Computed values

anhydrite (anhydrous calcium sulfate), +1% biaxial strain in the (100) plane | PBEsol | lattice constant a 6.969 Å | lattice constant b 6.245 Å | lattice constant c 7.073 Å | density 2.937 g/cm³ | mean distance to the nearest neighbour 1.633 Å | shortest distance from Ca to its first shell of neighbours 2.368 Å [experiment: CaSO4 (Cmcm): a = 6.992, b = 6.24, c = 6.999 Å (diffraction, on the paper's own axes); unstrained CaSO4 (anhydrite, Cmcm): density = 2.95 g/cm³ (given as specific gravity)]
α-titanium (space group P6_3/mmc, no. 194) | PET-OMAD-S (machine-learned potential) | volume 16.7 Å³ per atom [experiment: volume = 17.66 Å³/atom (diffraction)]
WMo2VS8 (space group Imm2, no. 44), +2.25% shear strain between [001] and [010] | r²SCAN+D3(BJ) | density of states within about 0.4 eV of the Fermi level 0.216 states/eV per atom | energy relative to the unstrained cell 0.414 meV/atom | shear stress 0.327 GPa
TaAsCl (space group R3m, no. 160) | r2SCAN | density of states within about 0.2 eV of the Fermi level 0.472 states/eV per atom | mean Fermi velocity 4.071 10⁵ m/s
HfSi4C3Ge2 (space group I-4m2, no. 119) | PBEsol | energy of formation 0.17 eV per atom
Cs4BiTaF12 (space group P-3m1, no. 164), -3% uniaxial strain along [1-100] | SevenNet-0+D3(BJ) (machine-learned potential) | energy relative to the unstrained cell 1.149 meV/atom | uniaxial stress, positive in tension -0.554 GPa
SrMg2As2 (space group P-3m1, no. 164) | r2SCAN | density 3.800 g/cm³ | mean distance to the nearest neighbour 2.779 Å | lattice constant a 4.411 Å | lattice constant c 7.421 Å | mean distance from the Mg site to its 4 nearest neighbours 2.681 Å
ordered NiGe0.25Si0.75 (space group R3, no. 146) | MACE-MPA-0 (machine-learned potential) (remark: without LO-TO splitting) | top optical phonon 352 cm⁻¹